Computed values

Formula; Symmetry; System; Theory; Remark; Result; expt.
CsCl-type TiRu; -; -; r2SCAN; -; V/N 14 Å³ per atom; volume = 14.42 Å³/atom (diffraction)
monoclinic CdZn₃S₃Te; #8; phosphorus replacing sulfur (site 3 of 3), substituted fraction x = 1/12; r2SCAN; -; substitution energy E_sub 1.5 eV; -
hexagonal Ba₅Al₅P; #187; strontium replacing barium (9-fold site), substituted fraction x = 1/15; r2SCAN+SOC; -; substitution energy E_sub 0.2 eV; -
(112̄0)-oriented rhombohedral FrLuSe₂ surface; #166; 4.1 Å thick layer; PET-MAD-S 1.6+D3(BJ) (machine-learned potential); -; surface energy γ 0.4 J/m^2; -
orthorhombic SnSi₂Ge₃; #20; -; B3PW91; -; theoretical band gap 1.4 eV; -
Mg14NiSn; Amm2; neutral Mg vacancy (site 1 of 7), 32-atom cell; r2SCAN+rVV10; -; density of states N(E) averaged over approximately E_F ± 0.4 eV 0.378 states/eV per atom; -
MnGa2O4; I-4; -; PBEsol; -; max. atomic spin moment m_s 4.090 μB; MnGa2O4 (cubic, Fd-3m): ordered moment = 3.6 μB (for Mn, 4.2 K)
(001)-oriented cubic lithium superoxide surface; #205; 7.2 Å thick layer; HISS; -; electron work function 5.8 eV; -
orthorhombic Y₂Ni₄AlSi₃; #21; -; HISS; -; density of states N(E) averaged over approximately E_F ± 0.4 eV 0.382 states/eV per atom; -
(100)-oriented tetragonal Mg₆RhAg surface; #139; 9.1 Å thick layer; PBEsol; -; density of states N(E) averaged over approximately E_F ± 0.2 eV 0.445 states/eV per atom; -
BaSiSe3; C2/m; Al substituting for Si, 1 in 8; LDA; doubtful: it includes the strain energy of another functional's geometry; substitution energy E_sub -0.1 eV; -
trigonal Ge₃Se₂Te; #156; sulfur replacing selenium (site 2 of 2), substituted fraction x = 1/8; MACE-MPA-0 (machine-learned potential); doubtful: it includes the strain energy of another functional's geometry; substitution energy E_sub 0.1 eV; -